DFT results

With optB88-vdW, we obtain for In2ScYN4 (Cm, no. 8) (applied [001]–[010] shear of +4.5%) a computed smallest direct gap of 0.921 eV.
With r2SCAN+SOC, we obtain for Pt6Ge2Si (P-6, no. 174) (ε_biax = -2.4% in the (11-20) plane) a density of states within about 0.2 eV of the Fermi level of 0.191 states/eV per atom.
With GGA-PBEsol, we obtain for NbMoCN (C2) a lattice constant a of 6.363 Å, a lattice constant b of 5.054 Å, a lattice constant c of 5.847 Å, a density of 8.540 g/cm³, a mean distance to the nearest neighbour of 2.172 Å and a β of the conventional cell of 117.3 °.
With GGA-PBEsol, we obtain for Ta3VO10 (Pm) an energy of formation of -2.72 eV per atom.
With GGA-PBEsol, we obtain for SnMnNP (P3m1, no. 156) a net moment of 0.49 μB per atom.
Calculations on V5B2Si (I4/mcm, no. 140) ([110] axis strained uniaxially by +2%) with PET-OMAD-S (machine-learned potential) yield an energy relative to the unstrained cell of 4.974 meV/atom and a uniaxial stress, positive in tension of 7.246 GPa.
Calculations on TaTiSi4 (P21/m, no. 11) (ε_biax = -0.5% in the (001) plane) with PET-OMAD-S (machine-learned potential) yield an energy relative to the unstrained cell of 0.511 meV/atom and a mean in-plane stress, positive in tension of -1.155 GPa.
With optB86b-vdW, we obtain for rock salt CsF a volume of 26.8 Å³ per atom. Measurements on it find a volume of 27.11 Å³/atom (diffraction).